Calculated properties

## AgAlTe2 (Pmn21), -0.8% biaxial strain in the (100) plane
DFT-LDA results
mean atomic volume: 29.2 A^3/atom
measured: unstrained AgAlTe2 (I-42d): volume 29.31 Å³/atom (diffraction)

## IrMoVTi (F-43m)
DFT-LDA results
heat of formation: -0.54 eV/atom

## Hf2SiO (P63/mmc)
HSE06 hybrid DFT results
heat of formation: -1.33 eV/atom

## ScGeTe3 (P-31m)
HSE06+D3(BJ) results
mean atomic volume: 28.9 A^3/atom

## PtLaSb (I41md)
r2SCAN meta-GGA results
mean atomic volume: 25.9 A^3/atom

## Na3P (P6/mmm)
r2SCAN50 results
calculated band gap: 2.68 eV

## OsFeMn2Si8 (I4/mmm)
LAK results
remark: doubtful: it includes the strain energy of another functional's geometry
heat of formation: 0.04 eV/atom

## CaSnO3 (R-3)
r2SCAN meta-GGA results
softest optical mode frequency at q = 0 (negative if unstable): 157.7 cm-1
mean phonon thermal conductivity κ_ph at a temperature of 300 K: 12.26 W/(m·K)
lattice contribution to the thermal conductivity normal to the c axis at room temperature: 13.62 W/(m·K)
c-axis lattice thermal conductivity at room temperature: 9.536 W/(m·K)
mean κ_lat of the monoisotopic crystal at room temperature: 12.44 W/(m·K)
measured: CaSnO3 (Pnma): thermal conductivity 0.0302 W/(cm K) (317.9 K, specimen density 5.08 g/cm3, 0.57% water absorption, second run), thermal conductivity 0.0333 W/(cm K) (ceramic, 338.6 K, sample density 5.08 g/cm3, water absorption 0.57%, longitudinal heat flow), thermal conductivity 3 W/(m K) (337.4 K, specimen density 5.08 g/cm3, 0.57% water absorption, second run)

## Mg4IrAgSn2 (P-6m2)
PET-OMAD-S (machine-learned potential) results
heat of formation: -0.27 eV/atom

## IrNaTe2 (P63/mmc)
HSE06 hybrid DFT results
calculated smallest direct gap: 1.313 eV

## In2B5Sb7 (R3m)
HSE06 hybrid DFT results
DOS near E_F (about ±0.4 eV): 0.167 states/eV per atom

## HfMgN2 (R-3m), external pressure of 10 GPa
PBEsol on HSE06 bands with spin–orbit coupling results
μ_n (directional avg., T = 300 K): 336.2 cm²/Vs
basal-plane component of the electron mobility tensor at room temperature: 342.2 cm²/Vs
c-axis electron mobility at room temperature: 324.3 cm²/Vs
isotropically averaged hole mobility (T = 300 K): 86.58 cm²/Vs
hole drift mobility μ_p (⊥ c, T = 300 K): 90.63 cm²/Vs
μ_h along c at room temperature: 78.50 cm²/Vs

## MnLiCsTe2 (I-4m2), -0.8% isotropic strain within the (001) plane
SevenNet-0 (machine-learned potential) results
remark: not the ground state; without LO-TO splitting
highest-frequency Γ mode without LO–TO splitting: 262 cm-1

## Nb3MoCN2 (Imm2)
r2SCAN meta-GGA results
resistivity ρ at 300 K: 39.5 μΩ-cm

## SnZrBa2O6 (Fm-3m)
PET-MAD-S 1.6+D3(BJ) (machine-learned potential) results
mean phonon thermal conductivity κ_ph at a temperature of 300 K: 10.08 W/(m·K)
mean κ_lat of the monoisotopic crystal at room temperature: 10.23 W/(m·K)

## ScAlN2 (P4/mmm), +1.6% biaxial strain in the (001) plane, other dimensions held
DFT (PBEsol) results
softest optical mode frequency at q = 0 (negative if unstable): 124.7 cm-1

## Li6OSI2 (Fm-3m)
DFT-LDA results
calculated band gap: 3.38 eV

## InPS4 (I-4), uniaxial [001] strain of +0.5%
DFT (PBEsol) results
mean atomic volume: 23.8 A^3/atom
measured: unstrained InPS4 (I-4): volume 23.87 Å³/atom (diffraction)

## ordered Ge0.125Si0.875 (Pmm2), uniaxial [001] strain of +3%
Tersoff (force field) results
mean atomic volume: 20.5 A^3/atom

## TiNbP2 (P-3m1)
HSE06 hybrid DFT results
softest optical mode frequency at q = 0 (negative if unstable): 217.9 cm-1

## CuLa2 (P-3m1)
PET-OMat-S (machine-learned potential) results
softest optical mode frequency at q = 0 (negative if unstable): 46.14 cm-1

## Ag2GeTe3 (Cmc21)
PET-OMat-S (machine-learned potential) results
softest optical mode frequency at q = 0 (negative if unstable): 18.25 cm-1
mean phonon thermal conductivity κ_ph at a temperature of 300 K: 0.731 W/(m·K)
mean κ_lat of the monoisotopic crystal at room temperature: 0.733 W/(m·K)

## In10PN (P2/m)
r2SCAN meta-GGA results
remark: doubtful: the cells may differ in a second way, such as a distortion that only some of them made, so their differences needn't come from the stated change; without LO-TO splitting
highest-frequency Γ mode without LO–TO splitting: 356 cm-1

## YBS3 (C2/m)
DFT (PBEsol) results
remark: doubtful: two programs disagree under PBEsol
CBM effective mass: 1.11 m_0

## ScHg2CuTe4 (Cm)
DFT (PBEsol) results
incompressibility: 41 GPa

## Zn2Hg4Se5Te (P3m1)
r2SCAN meta-GGA results
density: 7.152 g/cm3
avg. NN distance r_NN: 2.594 Å
a-axis length: 4.277 Å
length of lattice vector c: 21.33 Å
mean Zn-site bond distance (CN = 4): 2.559 Å

## ordered PbS0.25Te0.75 (C2/m), +1.5% [010] uniaxial strain, lateral dimensions fixed
HSE06 hybrid DFT results
calculated smallest direct gap: 1.160 eV

## In2CdS4 (I-42m), +1.5% shear deformation between [001] and [100]
HSE06 hybrid DFT results
calculated smallest direct gap: 2.356 eV
measured: unstrained In2CdS4 (phase not stated): smallest direct gap 2.65 eV (77 K, photovoltaic effect)

## BaSr3S4 (P4/mmm)
DFT (PBEsol) results
remark: without LO-TO splitting
highest-frequency Γ mode without LO–TO splitting: 251 cm-1

## monoclinic wolframite NbScO4, uniaxial [001] strain of +1%
r2SCAN meta-GGA results
remark: without LO-TO splitting
highest-frequency Γ mode without LO–TO splitting: 819 cm-1

## NaYO2 (C2/m)
r2SCAN+D3(BJ)-ATM results
mean atomic volume: 13.6 A^3/atom
measured: NaYO2 (C2/c): volume 13.62 Å³/atom (diffraction)

## Ga3PtLa2 (Imm2)
HSE06 hybrid DFT results
heat of formation: -0.95 eV/atom